Calculated properties

| Compound | Symmetry | System | observed | Method | Remark | Magnetic moment [μB per atom] |
|---|---|---|---|---|---|---|
| Co3Ge2S2 | R-3m | +6.75% shear strain between [0001] and [1-100] | - | DFT-r2SCAN | - | 0.14 |
| IrCr₂BiO₈ | Cmmm | - | - | DFT-PBEsol | - | 0.30 |
| Sr₃Cr₂O₈ | R3̄m | - | Sr3Cr2O8 (monoclinic, orbitally ordered, C2/c): saturation moment per atom 0.1515 μB (single crystal, in a saturating field, 1.5 K, pulsed high-field magnetisation) | DFT (LDA) | - | 0.15 |
| TbPd₄Au | F4̄3m | - | - | DFT-PBEsol | - | 1.02 |
| RhCo₃Ni₂Al₆ | I4/mmm | - | - | DFT (LDA) | - | 0.00 |
| L12 PtCo₃ | - | keeping the PtCu₃ lattice | - | DFT-r2SCAN | - | 1.59 |
| Gd2Co2B3C | P1 | - | - | DFT-r2SCAN | - | 1.83 |
| Ba₂FePbS₆ | P4/mmm | - | - | DFT-HSE06 | - | 0.37 |
| MnFe5Al4 | P4/mmm | - | - | TASK | - | 1.36 |
| BaSrCrSnO₆ | F4̄3m | under biaxial strain of -3% in the (001) plane | - | DFT-r2SCAN | - | 0.20 |
| Eu₂Re₃B₆ | C2/c | - | - | PBE+U | - | 0.00 |
| iron monostannide | P6/mmm | keeping the FeGe lattice | - | TM | - | 0.66 |
| Mg₆MnAs₂ | P6̄2m | under uniaxial strain of +0.75% in the [0001] direction | - | PBEsol+SOC | - | 0.40 |
| CrCoPt6 | P4mm | +2% biaxial strain in the (001) plane, other dimensions held | - | DFT-r2SCAN | - | 0.00 |
| Fe₃CoPt₂ | C2/m | - | - | DFT-r2SCAN | - | 1.99 |
| K₃MoO₄ | I4̄3m | - | - | DFT-PBEsol | - | 0.12 |
| TiCr₂Ag₉ | P4/mmm | keeping the TiCr₂Pt₉ lattice | - | DFT-r2SCAN | - | 0.92 |
| Co3Si | Fm-3m | - | - | DFT-PBEsol | - | 0.94 |
| Pb₂RuBiO₆ | Fm3̄m | - | - | DFT-PBEsol | - | 0.29 |
| ScFeSb | P63mc | spins alternating (0001) planes | - | DFT-r2SCAN | - | 0.00 |
| MoFeIr₂ | Pmmm | - | - | DFT-r2SCAN | not the ground state | 0.70 |
| CeFe₂Zn₃ | P6/mmm | - | - | DFT-PBEsol | doubtful | 0.00 |
| FeRhAu | P4/nmm | - | - | PBEsol+SOC | - | 0.97 |
| Ca₃CoO | Pm3̄m | - | - | r²SCAN+SOC | doubtful | 0.15 |
| PdNiF6 | R-3 | spins parallel | PdNiF6 (LiSbF6 type, R-3): saturation moment per atom 0.177 μB (4.2 K, magnetization vs 1/H) | DFT-PBEsol | - | 0.25 |
| FeCoPtMn5 | Pmm2 | - | - | DFT-PBEsol | doubtful | 0.17 |
| europium oxybromide | P4/nmm | [001] axis strained by +2.4%, remaining dimensions unchanged | - | rev-vdW-DF2 | - | 2.00 |
| Ti3VS3Se5 | P3m1 | +3% uniaxial strain along [1-100], other dimensions held | - | HSE06+D3(BJ) | - | 0.09 |
| Mn2CuGa | P4/mmm | - | - | DFT-PBEsol | - | 1.37 |
| D019 Fe₃Ga | - | under biaxial strain of -3% in the (0001) plane | - | TM | - | 1.59 |
| SmZn2Ge2 | I4/mmm | on the lattice of SmAg2Ge2 | - | DFT-PBEsol | - | 1.20 |
| magnetite (Fe3O4) | Fd-3m | +4.5% shear strain between [110] and [001] | unstrained Fe3O4 (magnetite, Fd-3m): saturation moment per atom 0.586 μB (0 K) | DFT-HSE06 | - | 0.57 |